DFT results

crystal	space group	system	method	remark	result	experiment
Cu$_2$TaTi	P$\bar{6}$m2, No. 187	-	DFT-PBEsol	-	formation energy 0.19 eV per atom	-
wurtzite BP	P6$_3$mc, No. 186	+2% biaxial strain parallel to (0001)	r2SCAN+D3(BJ)	-	volume 11.9 Å³ per atom	unstrained BP (F-43m): volume = 11.77 Å³/atom (diffraction)
ordered Na$_{0.5}$Li$_{1.5}$O	Pn$\bar{3}$m, No. 224	-	HSE06@PBE	-	calculated band gap 5.48 eV	-
rock-salt CaTe	Fm-3m	at 8 GPa	PBEsol+D3(BJ)+SOC	-	volume 26.0 Å³ per atom	CaTe (Fm-3m) at ambient pressure: volume = 31.93 Å³/atom (diffraction)
Sr2NI	R-3m	-	DFT (LDA)	-	calculated smallest direct gap 1.786 eV	-
N$_2$OSi$_2$	Cmc2$_1$, No. 36	P = 8 GPa	DFT-PBEsol	-	mean electron effective mass 0.46 electron masses	-
K2IBr	P4/mmm	-	DFT-PBEsol	-	volume 39.5 Å³ per atom	-
face-centered cubic Pb	-	P = 1 GPa	r2SCAN+rVV10	-	volume 29.8 Å³ per atom	Pb (Fm-3m) at ambient pressure: volume = 30.33 Å³/atom (diffraction)
Nb	Im-3m	-1% uniaxial strain along [110]	PET-OMAD-S (machine-learned potential)	-	energy relative to the unstrained cell 0.304 meV/atom; uniaxial stress, positive in tension -0.543 GPa	-
SnHfTe4	I-4, no. 82	-	PET-OMAD-S (machine-learned potential)	-	formation energy -0.19 eV per atom	-
NiSiTi	F$\bar{4}$3m, No. 216	P = 15 GPa	DFT-r2SCAN	-	volume 13.2 Å³ per atom	NiSiTi (Pnma) at ambient pressure: volume = 13.19 Å³/atom (diffraction)
HgTe	F$\bar{4}$3m, No. 216	P = 6 GPa	DFT-PBEsol	without LO-TO splitting	highest zone-center phonon frequency 139 cm⁻¹	HgTe (zinc blende, F-43m): highest zone-centre phonon = 116 cm⁻¹ (film, 1.5 K, resonant Raman scattering)